[GGA-PBEsol] Sn2GeSi in P-4m2, at 3 GPa (remark: doubtful: the gap is so narrow that the bands may be crossed or inverted): computed VBM–CBM gap = 0.1 eV
[DFT-LDA] elemental iron (Fe) in Im-3m, spin polarisation off: atomic volume = 10 Å3/atom [experiment: Fe (Im-3m): volume 11.78 Å³/atom (diffraction)]